According to r2SCAN+rVV10, Rb2CuInI6 [P21/c] has a cell volume per atom of 37.4 Å3/atom.
According to r²SCAN, Na2PtH6 [P-31m] has a cell volume per atom of 11.1 Å3/atom.
According to r²SCAN, U2Pt2In [P4/mbm] (no spin) has a cell volume per atom of 21.5 Å3/atom.
At the GGA-PBE level, SrPtGe [Pnma, no. 62] shows a cell volume per atom of 22.1 Å3/atom.
At the r2SCAN+rVV10 level, TiVI6 [P-31m, no. 162] shows a cell volume per atom of 35.5 Å3/atom.
According to r2SCAN+rVV10, NaTiF4 [P21/c] has a cell volume per atom of 13.0 Å3/atom. As measured, NaTiF4 (Pbcn) has a volume of 13.21 Å³/atom (diffraction).
At the GGA-PBE level, PrRu2Zn2B [P4/mmm, no. 123] shows a cell volume per atom of 16.4 Å3/atom.
At the r²SCAN level, BeSiN2 [P3m1, no. 156] shows a cell volume per atom of 8.4 Å3/atom. Experimentally, BeSiN2 (Pna21) has a volume of 8.36 Å³/atom (diffraction).
At the r2SCAN+rVV10 level, K2Lu5Au3O10 [R3m, no. 160] shows a cell volume per atom of 15.2 Å3/atom.
At the r2SCAN+U level, Ca2VO4 [P-1, no. 2] shows a cell volume per atom of 12.0 Å3/atom.
At the r²SCAN level, NbVO2 [R-3m, no. 166] shows a cell volume per atom of 11.3 Å3/atom.
According to GGA-PBE, LuCo2Be2 [I4/mmm, no. 139] has a cell volume per atom of 12.6 Å3/atom.
At the GGA-PBE level, CsSrBr3 [Cmcm] shows a cell volume per atom of 41.2 Å3/atom.
At the GGA-PBE level, MgTiBeB6 [P6mm, no. 183] shows a cell volume per atom of 8.5 Å3/atom.
According to GGA-PBE, Eu2AlF7 [P21/c, no. 14] has a cell volume per atom of 16.1 Å3/atom.
According to r2SCAN+rVV10, Cs2CuTaS4 [Fddd] has a cell volume per atom of 30.1 Å3/atom.